Computed values

Task: estimate the DFT-r2SCAN result for GeSi2N4 [Pm].
Answer: computed min. direct gap 4.29 eV

Q: What does DFT-HSE06 give for AcSBr [P2_1/c]?
A: The computed min. direct gap is 4.21 eV and the computed SOC-corrected band gap is 4.13 eV.

Q: What does DFT-HSE06 give for Gd6O(CO3)6(OH)4 [P3]?
A: The computed min. direct gap is 6.14 eV.

Q: What does DFT-HSE06 give for (NH4)2MgRuF6 [I4/m]?
A: The computed min. direct gap is 3.72 eV and the density is 3.24 g/cc.

Task: estimate the DFT-r2SCAN result for CaCu3Pt4O12 [Im-3].
Answer: computed min. direct gap 0.73 eV

Q: What does DFT-HSE06 give for Ni5Sb4O15 [P21]?
A: The computed min. direct gap is 2.31 eV, the density is 5.81 g/cc and the E_compound − E_competing phases is 101 meV/atom.

Q: What does DFT-HSE06 give for ordered ThCd0.5Zn0.5AsN [Pccm]?
A: The computed min. direct gap is 1.36 eV and the computed SOC-corrected band gap is 1.24 eV.

Q: What does DFT-HSE06 give for PaON [Pnma]?
A: The computed min. direct gap is 3.38 eV.

Q: What does HSE06+D3 give for V2O5 [Pnma]?
A: The computed min. direct gap is 3.32 eV, the density is 3.61 g/cc and the E_compound − E_competing phases is 38 meV/atom.
When V2O5 (Pmmn) is measured, the smallest direct gap is 2.3 eV (powder, diffuse reflectance) and the density is 3.357 g/cm³.

Task: estimate the DFT-HSE06 result for Be3(SH)2Se2 [Fdd2].
Answer: computed min. direct gap 4.18 eV and computed SOC-corrected band gap 4.11 eV

Task: estimate the DFT-HSE06 result for LiBC [I4/mcm].
Answer: computed min. direct gap 1.83 eV

Q: What does DFT-HSE06 give for Ca2MoO5 [C2]?
A: The computed min. direct gap is 4.49 eV.

Task: estimate the DFT-PBEsol result for epsilon-Bi2O3.
Answer: computed min. direct gap 2.29 eV
As measured, Bi2O3 (β, tetragonal, P-421c) has a band gap of 2.58 eV.

Q: What does DFT-HSE06 give for Na4O(SO4) [P2_1]?
A: The computed min. direct gap is 3.89 eV.

Task: estimate the PBE0 result for B2O3 [Pbcn].
Answer: computed min. direct gap 11.58 eV, density 3.10 g/cc and E_compound − E_competing phases 25 meV/atom
As measured, B2O3 (amorphous) has a density of 1.81 g/cm³ (quenched glass).

Q: What does DFT-HSE06 give for Li3SiS [R-3m]?
A: The computed min. direct gap is 2.40 eV.

Task: estimate the DFT-HSE06 result for KBaNiUO6 [P4/nmm].
Answer: computed min. direct gap 1.99 eV

Q: What does DFT-HSE06 give for Fe2GeO4 [Fd-3m]?
A: The computed min. direct gap is 2.18 eV and the density is 5.53 g/cc.
When it is measured, the optical gap is 2.3 eV (spinel, single crystal, approximate, optical absorption edge) and the density is 5.51 g/cm³ (brunogeierite, calculated from X-ray cell).

Q: What does DFT-HSE06 give for In2WN4 [R-3]?
A: The computed min. direct gap is 3.15 eV.

Q: What does DFT-HSE06 give for Ca2Al2Ge2Te [R-3m]?
A: The computed min. direct gap is 0.59 eV and the computed SOC-corrected band gap is 0.12 eV.

Task: estimate the DFT-HSE06 result for YAuO3 [Pbcm].
Answer: computed min. direct gap 3.78 eV

Q: What does DFT-HSE06 give for B-site ordered inverse spinel NiFe2O4 [P4_122]?
A: The computed min. direct gap is 3.52 eV.

Q: What does DFT-HSE06 give for Ba2AlTaO6 [Fm-3m]?
A: The computed min. direct gap is 5.17 eV and the computed SOC-corrected band gap is 5.07 eV.

Q: What does DFT-HSE06 give for TiAs2O5 [C2]?
A: The computed min. direct gap is 4.45 eV and the density is 2.67 g/cc.

Q: What does DFT-HSE06 give for Rb3VO4 [P2_13]?
A: The computed min. direct gap is 5.70 eV and the computed SOC-corrected band gap is 5.67 eV.

Task: estimate the r2SCAN+rVV10 result for Mg3In2Cl8 [P-3m1].
Answer: computed min. direct gap 3.38 eV

Task: estimate the r2SCAN+rVV10 result for CsLiZnGeP4 [I-4].
Answer: computed min. direct gap 2.25 eV

Q: What does DFT-HSE06 give for β-GaS?
A: The computed min. direct gap is 2.71 eV and the computed SOC-corrected band gap is 2.40 eV.
In experiments on GaS (P63/mmc), the smallest direct gap is 2.79 eV (powder, diffuse reflectance) and the band gap is 2.5 eV.

Task: estimate the DFT-HSE06 result for MgBeP4O12 [C222_1].
Answer: computed min. direct gap 7.69 eV

Task: estimate the DFT-HSE06 result for HfSnO3 [P21/c].
Answer: computed min. direct gap 3.03 eV, computed SOC-corrected band gap 2.98 eV, density 7.25 g/cc and E_compound − E_competing phases 41 meV/atom

Task: estimate the DFT-HSE06 result for NbSb2O5Cl [P-1].
Answer: computed min. direct gap 3.59 eV and computed SOC-corrected band gap 2.87 eV

Task: estimate the DFT-HSE06 result for YNb3O6 [P6_322].
Answer: computed min. direct gap 2.36 eV and computed SOC-corrected band gap 2.27 eV